Calculated properties

- Cl<sub>6</sub>Cu<sub>2</sub>InTl (space group R-3, #148), external pressure of 1 GPa: evGW0@r²SCAN calculated lowest direct bandgap 3.394 eV
- AuF<sub>6</sub>Na (space group R-3, #148): BEEF-vdW hole eff. mass (directional harmonic avg.) 4.608 m₀, elastic stiffness constant C<sub>11</sub> 18.47 GPa, elastic stiffness constant C<sub>12</sub> 18.81 GPa, elastic stiffness constant C<sub>13</sub> 21.03 GPa, elastic stiffness constant C<sub>33</sub> 47.14 GPa
- TiNbSi4 (space group F222): PBEsol frequency of the lowest Γ-point optical mode (negative values denote imaginary frequencies) 183.4 cm-1, electron-phonon interaction constant lambda 0.194, mean free path l<sub>e</sub> of conduction electrons at 300 K 20.02 nm
- GaNbRhRu (space group F-43m, #216): LDA V/N 14.2 Å³ per atom
- Bi2O2Te (space group I4/mmm), -0.8% biaxial strain in the (001) plane: HSE06 calculated E<sub>g</sub> 0.17 eV
- BaS<sub>3</sub> (space group Aea2, #41), +1.2% uniaxial strain parallel to [010]: GLLB-SC calculated lowest direct bandgap 2.412 eV; vs experiment: BaS3 (P-421m): optical gap 2.6 eV (give or take 0.1, at room temperature, from a Tauc plot of transmittance, on a polycrystalline film)
- GeMgPb<sub>3</sub>Te<sub>5</sub> (space group R3m, #160): HSE06 V/N 31.2 Å³ per atom
- Pt<sub>5</sub>Rh (space group Cmmm, #65), (010) biaxial strain, ε = -3%: PBEsol frequency of the lowest Γ-point optical mode (negative values denote imaginary frequencies) 97.28 cm-1
- Si3Ge3N8 (space group R-3m), on the lattice of Zr3Si3N8: HSE06 average nearest-neighbor distance ⟨d<sub>NN</sub>⟩ 1.977 Å, d<sub>avg</sub> (Ge site to first-shell neighbours) 2.044 Å
- Cl<sub>6</sub>Li<sub>2</sub>Re (space group R-3, #148): rVV10 V/N 21.4 Å³ per atom
- Ti<sub>3</sub>WZr<sub>2</sub> (space group R-3m, #166): PBEsol bulk elastic modulus 128 GPa
- AgAu<sub>2</sub>Nb (space group P4/mmm, #123): HSE06 frequency of the lowest Γ-point optical mode (negative values denote imaginary frequencies) 73.55 cm-1